Computed values

According to PBEsol, ordered Sc0.5In0.5N (space group R3m, no. 160) (under an applied pressure of 2.5 GPa) has an atomic volume of 14.6 A^3/atom.
At the PBE level, ordered GaP0.5Sb0.5 (space group P3m1, no. 156) shows an atomic volume of 25.5 A^3/atom.
When K3OI (Pm-3m) at ambient pressure is measured, the volume is 29.49 Å³/atom (diffraction). According to PBEsol+D3(BJ), cubic antiperovskite K3OI (under an applied pressure of 2 GPa) has an atomic volume of 25.5 A^3/atom.
Measurements on CaF2 (Fm-3m) at ambient pressure find a volume of 13.59 Å³/atom (diffraction). According to PBE, fluorite CaF2 (under an applied pressure of 8 GPa) has an atomic volume of 12.9 A^3/atom.
Experiment gives PbTiO3 (P4mm) a volume of 12.67 Å³/atom (158 K, diffraction). According to PET-OMAD-S (machine-learned potential), tetragonal PbTiO3 (space group P4mm, no. 99) has an atomic volume of 12.6 A^3/atom.
At the PBE level, AlB2-type NbB2 shows an atomic volume of 9.4 A^3/atom.
Experiment gives InP (F-43m) a volume of 25.27 Å³/atom (diffraction). At the PET-OMat-S+D3(BJ) (machine-learned potential) level, zinc-blende InP (space group F-43m) shows an atomic volume of 25.6 A^3/atom.
Experiment gives unstrained TiN (Fm-3m) a volume of 9.49 Å³/atom (diffraction). According to r2SCAN, rock-salt TiN (space group Fm-3m) (-1.2% uniaxial strain along [110]) has an atomic volume of 9.4 A^3/atom.
Measurements on BN (F-43m) find a volume of 5.91 Å³/atom (diffraction). According to PET-OMAD-S (machine-learned potential), BN (space group F-43m, no. 216) has an atomic volume of 5.9 A^3/atom.
In experiments on CdS (P63mc) at ambient pressure, the volume is 25.12 Å³/atom (diffraction). At the PET-OMAD-S (machine-learned potential) level, hexagonal CdS (under an applied pressure of 6 GPa) shows an atomic volume of 22.8 A^3/atom.
At the PBE level, ordered Mg0.5Zn0.5S0.5Se0.5 (space group Pmm2, no. 25) ((010) biaxial strain, ε = +0.8%) shows an atomic volume of 23.6 A^3/atom.
As measured, LiO (P63/mmc) has a volume of 8.47 Å³/atom (diffraction). According to LDA, hexagonal LiO (space group P63/mmc, no. 194) has an atomic volume of 7.8 A^3/atom.
At the r2SCAN level, RuMo3N4 (space group P-6m2) shows an atomic volume of 10.1 A^3/atom.
As measured, LuH2 (Fm-3m) has a volume of 10.62 Å³/atom (diffraction). At the r2SCAN level, fluorite-type LuH2 shows an atomic volume of 10.4 A^3/atom.
According to LDA, HfZr2C3 (space group I4/mmm, no. 139) has an atomic volume of 12.3 A^3/atom.
At the MS2 level, rock-salt CaSe shows an atomic volume of 26.2 A^3/atom.
At the PET-MAD-S 1.6 (machine-learned potential) level, AlB2N2P (space group I-4m2, no. 119) ((001) biaxial strain, ε = -2.4%) shows an atomic volume of 9.1 A^3/atom.
At the PET-MAD-S 1.6+D3(BJ) (machine-learned potential) level, B2AlSb3 (space group I-4m2) shows an atomic volume of 21.2 A^3/atom.
As measured, NiS (P63/mmc) at ambient pressure has a volume of 13.60 Å³/atom (diffraction). According to PBEsol, alpha-NiS (space group P63/mmc) (at 5 GPa) has an atomic volume of 12.4 A^3/atom.
As measured, Li2CuSn (F-43m) has a volume of 15.49 Å³/atom (diffraction). According to r2SCAN, Li2CuSn (space group F-43m, no. 216) has an atomic volume of 15.4 A^3/atom.
When Sc3InB (Pm-3m) is measured, the volume is 18.96 Å³/atom (diffraction). According to PBEsol, perovskite-type Sc3InB has an atomic volume of 20.0 A^3/atom.
Experiment gives unstrained Pd (Fm-3m) a volume of 14.71 Å³/atom (diffraction). At the PET-MAD-S 1.6 (machine-learned potential) level, face-centered cubic Pd ((001) biaxial strain, ε = +0.75%) shows an atomic volume of 14.9 A^3/atom.
At the r2SCAN level, AgMo (space group Cmme) shows an atomic volume of 16.5 A^3/atom.
At the r2SCAN level, Hf2CO (space group P-3m1, no. 164) shows an atomic volume of 12.2 A^3/atom.
According to PBEsol, MoVC2 (space group R3m, no. 160) has an atomic volume of 11.8 A^3/atom.
When Li2Se (Fm-3m) is measured, the volume is 18.05 Å³/atom (diffraction). According to PET-OMat-S+D3(BJ) (machine-learned potential), antifluorite Li2Se (space group Fm-3m, no. 225) has an atomic volume of 16.7 A^3/atom.
Experiment gives unstrained SiC (F-43m) a volume of 10.35 Å³/atom (diffraction). At the CHGNet 0.3.0 (machine-learned potential) level, 3C-SiC (space group F-43m) (+3% uniaxial strain along [111]) shows an atomic volume of 10.6 A^3/atom.
In the lab, unstrained SrSe (Fm-3m) shows a volume of 30.23 Å³/atom (diffraction). According to LDA, rock-salt SrSe (space group Fm-3m, no. 225) ([110] axis strained uniaxially by -0.8%) has an atomic volume of 28.8 A^3/atom.
Experimentally, LaP (Fm-3m) at ambient pressure has a volume of 27.34 Å³/atom (diffraction). At the BLYP level, rock-salt LaP (space group Fm-3m) (at 2 GPa) shows an atomic volume of 28.5 A^3/atom.
Experiment gives SrS (Fm-3m) at ambient pressure a volume of 27.26 Å³/atom (diffraction). According to r2SCAN, rock-salt SrS (space group Fm-3m) (at 2 GPa) has an atomic volume of 26.7 A^3/atom.
In experiments on unstrained NaRhO2 (R-3m), the volume is 10.75 Å³/atom (diffraction). According to PET-OMat-S (machine-learned potential), O3-NaRhO2 ((11-20) biaxial strain, ε = +1%) has an atomic volume of 11.3 A^3/atom.
When unstrained MgS (Fm-3m) is measured, the volume is 17.61 Å³/atom (diffraction). At the PET-OMat-S (machine-learned potential) level, rock-salt MgS ((001) biaxial strain, ε = +2%) shows an atomic volume of 18.4 A^3/atom.